{"compound": "intermetallic YZr3Ru4", "space_group": "R-3m", "method": "DFT (r2SCAN)", "cell volume per atom [Å³ per atom]": 18}
{"compound": "calcium cobalt oxide Ca5CoO6", "space_group": "C2/m", "method": "r2SCAN+U", "bulk elastic modulus [GPa]": 125}
{"compound": "hafnium gold indium nitride Hf4AuInN2", "space_group": "P-6m2", "method": "DFT (r2SCAN)", "density of states at the Fermi energy including spin-orbit interaction [per eV per atom]": 0.32}
{"compound": "intermetallic HfPtZn", "space_group": "Cmcm", "method": "DFT (r2SCAN)", "nearest-neighbour Zn–Zn distance [Å]": 2.62, "shortest Pt–Zn bond length [Å]": 2.71, "shortest Hf–Pt bond length [Å]": 2.75}
{"compound": "LaPdSbH", "space_group": "P3m1", "method": "DFT (r2SCAN)", "absorption cross section per unit volume of a small sphere in water from 400 to 700 nm [μm²/μm³]": 15, "absorption cross section per unit volume of a small sphere in water from 700 to 1350 nm [μm²/μm³]": 11}
{"compound": "BaCuSb", "space_group": "P63/mmc", "method": "r2SCAN+rVV10", "density of states at the Fermi energy including spin-orbit interaction [per eV per atom]": 0.07}
{"compound": "magnesium platinum antimonide MgPt6Sb", "space_group": "Fm-3m", "method": "DFT (r2SCAN)", "average Mg Bader charge [e]": 1.66, "average Pt Bader charge [e]": -0.47, "average Sb Bader charge [e]": 1.18}
{"compound": "Ba2Te2S5", "space_group": "P-1", "method": "r2SCAN+rVV10", "elastic stiffness constant C11 [GPa]": 36.8, "elastic stiffness constant C12 [GPa]": 22.1, "elastic stiffness constant C13 [GPa]": 18.1, "elastic stiffness constant C22 [GPa]": 60.3, "elastic stiffness constant C23 [GPa]": 25.7, "elastic stiffness constant C33 [GPa]": 52.2}
{"compound": "α-pentalithium gallate", "experiment": "volume = 9.60 Å³/atom (diffraction)", "method": "DFT (r2SCAN)", "cell volume per atom [Å³ per atom]": 9}
{"compound": "sodium calcium niobium fluoride Na2CaNbF8", "space_group": "I-4m2", "method": "DFT (r2SCAN)", "cell volume per atom [Å³ per atom]": 12}
{"compound": "SrAu6Ge3", "space_group": "R3", "method": "DFT (r2SCAN)", "theoretical density [g/cm^3]": 11.5}
{"compound": "Zr2Ni9Al", "space_group": "P4/mmm", "method": "DFT (r2SCAN)", "number of 4d electrons per zirconium atom in filled states": 3.3, "zirconium 4d band centre (filled states only, Fermi level at zero) [eV]": -3.13, "number of 3d electrons per nickel atom in filled states": 8.9, "nickel 3d band centre (filled states only, Fermi level at zero) [eV]": -1.98, "number of 3p electrons per aluminum atom in filled states": 2.5, "aluminum 3p band centre (filled states only, Fermi level at zero) [eV]": -4.23}
{"compound": "intermetallic Ta2ZnAl", "space_group": "Amm2", "method": "DFT (r2SCAN)", "absorption cross section per unit volume of a small sphere in water from 400 to 700 nm [μm²/μm³]": 12, "absorption cross section per unit volume of a small sphere in water from 700 to 1350 nm [μm²/μm³]": 5.3}
{"compound": "Pu2I3F", "space_group": "C2/m", "method": "r2SCAN+rVV10", "average Pu Bader charge [e]": 1.44, "average I Bader charge [e]": -0.68, "average F Bader charge [e]": -0.83}
{"compound": "Y3Al2", "space_group": "I4/mcm", "method": "DFT (r2SCAN)", "cell volume per atom [Å³ per atom]": 27}
{"compound": "Ca2As2O7", "space_group": "P-1", "method": "DFT (r2SCAN)", "conduction-band effective mass 15° off the bc-plane normal [m_0]": 0.44, "electron effective mass in a direction tilted 6 degrees from the c axis [m_0]": 0.50, "electron effective mass at 15° from the b axis [m_0]": 0.57}
{"compound": "vanadium chromium boride VCrB4", "space_group": "I-4m2", "method": "DFT (r2SCAN)", "average V Bader charge [e]": 1.32, "average Cr Bader charge [e]": 1.13, "average B Bader charge [e]": -0.61}
{"compound": "yttrium hafnium zirconium nitride YHf2ZrN4", "space_group": "Imma", "method": "DFT (r2SCAN)", "ε′(633 nm)": -10, "ε2 at 633 nm": 1.8}
{"compound": "Ba8PdPt3", "space_group": "R-3m", "method": "r2SCAN+rVV10", "cell volume per atom [Å³ per atom]": 44}
{"compound": "intermetallic NiPtGa6", "space_group": "C2/m", "method": "DFT (r2SCAN)", "R at λ = 450 nm [%]": 63, "R at λ = 550 nm [%]": 66, "R at λ = 633 nm [%]": 68, "R at λ = 650 nm [%]": 69}
{"compound": "indium vanadium oxide InV2O6", "space_group": "C2", "method": "r2SCAN+U", "electric field gradient Vzz at In [×10²¹ V/m²]": 2.87, "electric field gradient asymmetry η at the indium nucleus": 0.77, "absolute value of the nuclear quadrupole coupling constant of indium [MHz]": 53.6, "In NQR frequency ν_NQR (highest line) [MHz]": 8.49}
{"compound": "samarium technetium oxide Sm6TcO12", "space_group": "R-3", "method": "DFT (r2SCAN)", "conduction-band effective mass parallel to the ab plane [m_0]": 7.5, "conduction-band effective mass along c [m_0]": 4.8}
{"compound": "C6H38B2MgN18", "space_group": "R-3", "method": "r2SCAN+rVV10 shifted to the HSE06 gap", "direct absorption onset at α = 1 μm⁻¹ [eV]": 6.52, "calculated excess of the optical onset over the energy gap [eV]": 0.21, "direct absorption onset at α = 10 μm⁻¹ [eV]": 6.65, "coefficient of direct absorption for 589 nm light [per μm]": 0.00, "η_max of an ideal 0.5 μm thick solar cell (direct transitions only) [%]": 0.0}
{"compound": "lithium barium neodymium sulfide LiBaNdS3", "space_group": "Pnma", "method": "r2SCAN+rVV10", "hole effective mass along [100] [m_0]": 1.3, "c-axis hole mass mh,c [m_0]": 1.4, "hole eff. mass (b direction) [m_0]": 1.7}